tetragonal AsBaCdF (P4/nmm, no. 129), +0.75% uniaxial deformation along [001] by GGA-PBEsol → volume per atom 22.8 A^3/atom
tetragonal AsBa2CaN (P4/mmm, no. 123) by r²SCAN (remark: doubtful) → lattice parameter a 5.444 Å, average distance from the Ba site to its 2 nearest neighbors 2.722 Å
MgCdSnPbS4 (I-4) by LMBJ → theoretical energy gap 1.74 eV
hexagonal BeRbSb (P6_3/mmc, no. 194) by PBEsol+D3 → directionally averaged hole effective mass (harmonic mean) 0.276 mₑ, modulus of rigidity (Hill average) 23.57 GPa, aggregate Young's modulus Y (VRH) 56.91 GPa, elastic tensor component C11 91.19 GPa, elastic tensor component C12 23.85 GPa
trigonal ClO6RhSr (P312, no. 149) by HSE (remark: doubtful: two programs disagree under PBEsol) → volume per atom 12.3 A^3/atom
La2Ru3CoZn4 (P-4m2) by r²SCAN → crystallographic density Dx 8.148 g/cm³, mean nearest-neighbour distance 2.597 Å, lattice parameter a 4.468 Å, lattice constant c 9.205 Å, average distance from the Zn site to its 5 nearest neighbors 2.475 Å
Mg4SSe2Te (Aem2) by BLYP → formation enthalpy -1.38 eV per atom
cubic ordered MgSe0.75S0.25 (P-43m, no. 215) by GAM → B0 44 GPa
triclinic C6H2Ga2Cl2O4 (P-1, no. 2), -0.8% uniaxial deformation along [100] by rVV10 → energy difference ΔE with respect to the unstrained lattice 0.036 meV atom⁻¹, uniaxial stress σ (positive in tension) -0.085 GPa
orthorhombic BaCu2GeS4 (I222, no. 23) by r²SCAN → volume per atom 23.0 A^3/atom; vs lab value: BaCu2GeS4 (P31): volume 21.65 Å³/atom (diffraction)
tetragonal Au3Pt4Sn (I4/mmm, no. 139) by GGA-PBEsol → B0 213 GPa
trigonal PPd2Te3 (P-3m1, no. 164) by GGA-PBEsol → lowest Γ-point phonon frequency excluding acoustic modes (imaginary reported as negative) 69.74 cm⁻¹